When the (11-20) surface plane of titanium vanadium carbide TiVC<sub>2</sub> (P6<sub>3</sub>/mmc) (7.4 Å thick film) is calculated with HSE (remark: doubtful: it includes the strain energy of another functional's geometry), the surface energy is 2.97 J/m2. We ran r²SCAN on a neutral P vacancy (site 7 of 8) in InGaP2 (R3m) (48-atom cell) (remark: doubtful: the moment doesn't fit the electron count, so bands are partly filled on this k-mesh) and found that its net spin moment of the cell is 0.625 μB and its largest spin moment on one atom is 0.059 μB. When a Ga-for-Si substitution in Cu<sub>2</sub>ZnSiS<sub>2</sub>Se<sub>2</sub> (Fmm2) (sublattice concentration 1/4) is calculated with r²SCAN, the lattice constant a is 7.516 Å, the lattice constant b is 7.673 Å, the lattice constant c is 10.89 Å, the mean distance from the doped site to its 4 nearest neighbours is 2.343 Å and the change in volume per atom is 0.873 %. We ran HSEsol on HfPo (10-10) (P6<sub>3</sub>/mmc) (12.8 Å thick film) (remark: doubtful: it includes the strain energy of another functional's geometry) and found that its surface energy is 0.26 J/m2. We ran SevenNet-l3i5 (machine-learned potential) on a neutral In-on-Mg antisite in Mg-Rh-In compound MgRh<sub>2</sub>In (P4/mmm) (relative to the pure elements, supercell of 32 atoms) and found that its formation energy is 0.24 eV. We ran GGA-PBEsol on the (11-20) surface plane of cesium technetium fluoride Cs<sub>2</sub>TcF<sub>6</sub> (P-3m1) (9.3 Å thick film) and found that its work function is 4.11 eV. We ran LDA on ZrTaTiWC4 (Cm) (remark: doubtful: it includes the strain energy of another functional's geometry) and found that its formation energy is -0.64 eV/atom. When the (1 1 0) surface plane of La-Pd-In compound LaPdIn<sub>4</sub> (Cmcm) (8.8 Å thick film) is calculated with PET-OMat-S (machine-learned potential), the surface energy is 0.75 J/m2. When the (11-20) surface of LiBC (P63/mmc) (5.5 Å film) is calculated with r²SCAN, the ionization energy is 4.25 eV. We ran GGA-PBEsol on a Ni-for-Co substitution (next to 12 Co) in Ir-Co compound IrCo<sub>7</sub> (Fm-3m) (sublattice concentration 1/28) and found that its substitution energy is -0.07 eV. We ran r2SCAN+SOC on a vanadium-for-Ti substitution in ZrTiPd<sub>2</sub>Cu<sub>2</sub>Al<sub>2</sub> (P-4m2) (sublattice concentration 1/4) and found that its density of states within about 0.4 eV of the Fermi level is 0.400 states/eV per atom. When the palladium copper arsenide Pd<sub>2</sub>CuAs (Fm-3m) is calculated with PBEsol+DMFT, the largest lasting moment of a d shell in the paramagnet is 0.018 μB and the largest instantaneous moment of a d shell is 0.707 μB. When a two-dimensional crystal of Sb<sub>2</sub>SeTe<sub>2</sub> (P2/m) (1 ML) is calculated with rVV10, the calculated band gap is 0.57 eV. As measured, bulk Sb2SeTe2 (alloy, R-3m) has a band gap of 0.24 eV (300 K, infrared transmission). When Nb3Ge (Cmcm) is calculated with GGA-PBEsol, the density of states within about 0.4 eV of the Fermi level is 0.683 states/eV per atom and the highest zone-centre vibration of the computed cell is 259.0 cm⁻¹. We ran r²SCAN on a Ge-for-Al substitution in Ru-Cu-Al compound RuCuAl<sub>2</sub> (Fm-3m) (sublattice concentration 1/16) and found that its substitution energy is 1.46 eV. When the (1 1 0) surface plane of Fe-Ir compound Fe<sub>2</sub>Ir (C2/m) (10.5 Å thick film) is calculated with LDA, the net magnetic moment is 2.02 μB/atom.